Simulation summary

We ran rSCAN on In substituting for Al (site 1 of 5) in Al5PAs4 (space group R3m) (1 in 15) (remark: doubtful: it includes the strain energy of another functional's geometry) and found that its substitution energy is 0.65 eV.

We ran optB86b-vdW on L12 MnPt3 (space group Pm-3m) and found that its density of states within about 0.2 eV of the Fermi level is 0.806 states/eV per atom, its mean Fermi velocity is 4.096 10⁵ m/s, its spin polarisation near the Fermi level is 27.63 % and its largest spin moment on one atom is 3.661 μB. Experimentally, MnPt3 (Pm-3m) has an ordered moment of 3.6 μB (for Mn).

We ran HSE06@PBE on the (001) tetragonal MgZnO2 surface (space group I41/amd) (6.5 Å thick) and found that its computed smallest direct gap is 4.093 eV. In experiments on MgZnO2 (alloy, P63mc), the band gap is 4.5 eV (film).

We ran PET-OMat-S+D3(BJ) (machine-learned potential) on ZnGeN2 (space group R3m) and found that its formation energy is -0.16 eV per atom.

We ran PBE+D3(BJ) on monoclinic Sn5S9Se (space group Cm) and found that its mean electron effective mass is 0.37 electron masses.

When the (11-20) rhombohedral Li4SSe surface (space group R-3m) (10.4 Å thick) is calculated with PET-OMat-S (machine-learned potential), the surface energy is 0.45 J/m².

We ran DFT-PBEsol on rhombohedral Si3C (space group R-3m) and found that its density of states within about 0.4 eV of the Fermi level is 0.225 states/eV per atom.

When a substitutional gallium impurity at the aluminum site (Ga_Al) in tetragonal RuCuAl2 (space group P4/mmm) (site fraction 1/16) is calculated with PET-MAD-S 1.6 (machine-learned potential), the substitution energy is 0.68 eV.

We ran DFT-PBEsol on the (110) surface of NbC (space group F-43m) (8.5 Å film) and found that its work function is 4.00 eV. As measured, NbC (Fm-3m) has a work function of 3.8 eV.

We ran BLYP on a (0001) film of Zr (about 13 Å thick, with Nb for the outermost Zr) and found that its work function is 3.94 eV.

We ran r2SCAN+rVV10 on FeTaSe4 (space group Cm) and found that its density of states within about 0.2 eV of the Fermi level is 0.244 states/eV per atom.

When orthorhombic TiTaGe2Si2 (space group F222) is calculated with DFT-PBEsol, the volume is 14.8 Å³ per atom.

We ran DFT-PBEsol on orthorhombic Hf2ScN3 (space group Immm) and found that its density is 10.93 g/cm³, its mean distance to the nearest neighbour is 2.233 Å, its lattice constant a is 3.169 Å, its lattice constant b is 4.475 Å, its lattice constant c is 9.509 Å and its mean distance from Hf to its 6 nearest neighbours is 2.236 Å.

When a neutral carbon interstitial (C_i) in A15 Zr3Au (Zr-rich case, periodic cell with 32 atoms) is calculated with PET-OMat-S (machine-learned potential), the formation energy is 1.20 eV.

When the (10-10) surface of w-BN (space group P63mc) (6.6 Å film) is calculated with non-SCC DFTB+LJ (tight binding), the surface energy is -1.95 J/m².

When tetragonal SiGeO4 (space group P-4m2) is calculated with rev-vdW-DF2, the volume is 11.2 Å³ per atom.